* BeZnS2 [Cm], (11-20) facet, film 7.2 angstroms in thickness: HSEsol calculated lowest direct band-gap energy E_dir 4.350 eV
* YSI [Pmmn]: r2SCAN+D3(BJ) calculated lowest direct band-gap energy E_dir 3.040 eV
* LiO [P-6m2], (11-20) facet, film 6.2 angstroms in thickness: HSE12 calculated lowest direct band-gap energy E_dir 4.335 eV; vs measured: bulk LiO (P63/mmc): optical gap = 3.0 eV (powder, 295 K, UV/Vis diffuse reflectance)
* Sb3AsS6 [Pmc2_1], freestanding sheet, 1L: HISS calculated lowest direct band-gap energy E_dir 1.936 eV
* SrCu2Se2 [P-3m1], (11-20) facet, film 10.3 angstroms in thickness: HISS calculated lowest direct band-gap energy E_dir 2.221 eV
* In3Ga2P2Sb3 [R3m], (11-20) surface, 8.6 Å film: HSE06 hybrid DFT calculated lowest direct band-gap energy E_dir 1.510 eV
* Li2HfBr6 [P-31m], freestanding sheet, 1L: TM calculated lowest direct band-gap energy E_dir 3.589 eV
* InAl3As2Sb2 [P3m1], (11-20) facet, film 6.4 angstroms in thickness: HSE03 calculated lowest direct band-gap energy E_dir 1.081 eV
* RbAgHgSe2 [C2/m], (010) surface, 4.4 Å film: HSE06 hybrid DFT calculated lowest direct band-gap energy E_dir 2.904 eV
* MoSSe [R3m]: HISS calculated lowest direct band-gap energy E_dir 2.187 eV, mh* (harmonic average over directions) 0.814 m_0
* NaC [Immm], (010) facet, film 10.8 angstroms in thickness: HSE06 hybrid DFT calculated lowest direct band-gap energy E_dir 4.557 eV
* Tl2PtCl4Br2 [I4/mmm], (101) surface, 17.1 Å film: r2SCAN meta-GGA calculated lowest direct band-gap energy E_dir 1.695 eV
* Li2BaSrSb2 [P-3m1], (11-20) surface, 7.2 Å film: HISS calculated lowest direct band-gap energy E_dir 1.429 eV
* Ga3NP2 [Imm2], (010) facet, film 16.4 angstroms in thickness: HSEsol calculated lowest direct band-gap energy E_dir 1.074 eV
* Li3LaAs2 [P-3m1], (10-10) facet, film 14.9 angstroms in thickness: r2SCAN+D3(BJ) calculated lowest direct band-gap energy E_dir 0.765 eV
* L-Mg2NF, (001) facet, film 7.5 angstroms in thickness: MS-B86bl calculated lowest direct band-gap energy E_dir 2.290 eV